compound & symmetry & system & functional & remark & result & experiment \\
\hline
GaSc3O6 & R3, rhombohedral & (0001) in-plane biaxial strain of +1% & GGA-PBEsol & - & directional harmonic mean hole mass ⟨1/m_h*⟩⁻¹ 1.232 m₀; strain energy E_s 2.361 meV per atom; half-trace of the in-plane stress tensor (compression negative) 3.705 GPa & - \\
Hf3WFe8 & P3m1 & - & PET-OMat-S (machine-learned potential) & - & atomic volume 13.4 Å³ per atom & - \\
Cd2AsBr & R3m, rhombohedral & in the unit cell of Cd2AsI & PET-OMat-S+D3(BJ) (machine-learned potential) & - & min. optical phonon freq. at Γ (imag. as negative) 33.42 cm-1 & - \\
cubic CsPbBr3 & Pm-3m, cubic & [111] axis strained by -2.4%, remaining dimensions unchanged & GGA-PBEsol & - & computed direct gap E_g,dir 1.223 eV & - \\
B20 PtAl & P213 & - & vdW-DF-C09 & doubtful & density of electronic states g(E) within roughly 0.2 eV on either side of the Fermi level 0.179 states/eV per atom & - \\
CsCl-type CsAu & - & external pressure of 4 GPa & GGA-PBE & - & atomic volume 33.7 Å³ per atom & CsAu (Pm-3m) at ambient pressure: volume 38.60 Å³/atom (293 K, diffraction) \\
thortveitite-type Cd2V2O7 & - & (001) in-plane biaxial strain of -3.6% & GGA-PBEsol & - & atomic volume 13.7 Å³ per atom & unstrained Cd2V2O7 (P-1): volume 12.79 Å³/atom (296 K, diffraction) \\
hcp Ru & P63/mmc, hexagonal & (10-10) in-plane biaxial strain of -0.75% & GGA-PBEsol & without LO-TO splitting & ω_max(Γ) 283 cm-1 & - \\